At the DFT (PBEsol) level, Mn3Fe3Sn2 (Pm) shows an E_f of 0.05 eV/atom.
According to HSE06 hybrid DFT, the ytterbium silicide Yb5Si3 (P63/mcm) (remark: doubtful: it includes the strain energy of another functional's geometry) has an E_f of -0.32 eV/atom. In the lab, it shows a formation enthalpy of -386.4 kJ/mol (298 K, Knudsen effusion mass spectrometry and weight loss).